Simulation summary

rev-vdW-DF2 gives RhSeSO8 (space group Cm) (at 4 GPa) a net moment of 0.09 μB per atom.

In experiments on PuRh2 (Fd-3m), the volume is 17.49 Å³/atom (diffraction). PBEsol predicts that PuRh2 (space group Fd-3m) has a volume of 17.0 Å³ per atom.

r²SCAN+D3(BJ) gives C14H4Se12 (space group P-1) (on the lattice of C14H4S12) a mean electron mass of 1.74 electron masses.

SevenNet-0 (machine-learned potential) gives Cu2In5 (space group C2/m) (remark: doubtful: it relaxed to a cell whose proportions differ from the given one's by over 8%; without LO-TO splitting) a top optical phonon of 172 cm⁻¹.

LDA predicts that Sc2Bi2TeSe (space group P4mm) (+1% biaxial strain in the (100) plane) has a theoretical band gap of 0.00 eV.

Measurements on C14H6Br2O2 (P-1) at ambient pressure find a volume of 11.91 Å³/atom (100 K, diffraction). rVV10 predicts that C14H6Br2O2 (space group P-1) (at 6 GPa) has a volume of 9.5 Å³ per atom.

As measured, Ni2Al3 (hexagonal, P-3m1) has a density of 4.76 g/cm³. r2SCAN gives Ni2Al3 (space group I4/mmm) a lattice constant a of 2.966 Å, a lattice constant c of 14.14 Å, a density of 5.296 g/cm³, a mean distance to the nearest neighbour of 2.457 Å, a shortest distance from Al to its first shell of neighbours of 2.435 Å and a longest distance from Al to its first shell of neighbours of 2.966 Å.

r2SCAN predicts that HfMn2As2 (space group I4/mmm) has a lattice constant a of 3.993 Å, a lattice constant c of 9.252 Å, a density of 9.867 g/cm³, a mean distance to the nearest neighbour of 2.430 Å, a shortest distance from Hf to its first shell of neighbours of 3.055 Å and a longest distance from Hf to its first shell of neighbours of 3.400 Å.

SCAN+rVV10 gives CrZn (space group P4/nmm) a volume of 12.4 Å³ per atom.

PBEsol predicts that Ir2Pt3 (space group R-3m) has a density of states within about 0.2 eV of the Fermi level of 1.264 states/eV per atom.

PBEsol predicts that Ti2FeN (space group P6_3/mmc) (remark: doubtful) has an energy of formation of -1.01 eV per atom.

LDA predicts that CoNi3GeSi3 (space group R3) (+3% biaxial strain in the (0001) plane) has a theoretical band gap of 0.00 eV.

r2SCAN gives MgZn5O6 (space group C222) (+1.6% biaxial strain in the (010) plane, other dimensions held) (remark: doubtful: the pseudopotential, basis or grid may have caused an error) a mean electron mass of 0.22 electron masses.

GW (G0W0@r²SCAN) predicts that orthorhombic AgCNS has a theoretical smallest direct gap of 3.914 eV.

r2SCAN gives Hg2CdSeTe2 (space group P3m1) a bulk modulus of 43 GPa.

r2SCAN gives MnRu5Si4 (space group P4/mmm) (remark: not the ground state) a net moment of 0.38 μB per atom.

MACE-MPA-0 (machine-learned potential) predicts that Ta2Mn3Al (space group Cmmm) has a volume of 13.8 Å³ per atom.

PBEsol predicts that D019 Ti3Sn (+1% biaxial strain in the (0001) plane) (remark: doubtful: the average over energy may be far from the value at the Fermi level itself, and can even change the other way) has a density of states within about 0.2 eV of the Fermi level of 1.093 states/eV per atom.

PBEsol predicts that Ge2STe (space group I-42d) has a density of states within about 0.2 eV of the Fermi level of 0.372 states/eV per atom.

vdW-DF3-opt2 gives Hf2ZrSeTe5 (space group P3m1) a density of states within about 0.2 eV of the Fermi level of 0.256 states/eV per atom.

r²SCAN+D3(BJ) predicts that TaSn3SSe7 (space group P3m1) (+0.5% biaxial strain in the (0001) plane) has a density of states within about 0.4 eV of the Fermi level of 0.213 states/eV per atom, an energy relative to the unstrained cell of 0.594 meV/atom and a mean in-plane stress, positive in tension of 0.719 GPa.

PET-OMat-S (machine-learned potential) predicts that CoNi2Cu3Al6 (space group Pm) (+4.5% biaxial strain in the (001) plane, other dimensions held) has an energy relative to the unstrained cell of 44.07 meV/atom and a mean in-plane stress, positive in tension of 11.25 GPa.

MS1 predicts that Cd2GeSe4 (space group I-42m) has a hole mass (harmonic mean over directions) of 0.786 m_e.

SG4 predicts that WSn2 (space group Fddd) (on the lattice of CrSn2) has a density of states within about 0.4 eV of the Fermi level of 0.405 states/eV per atom.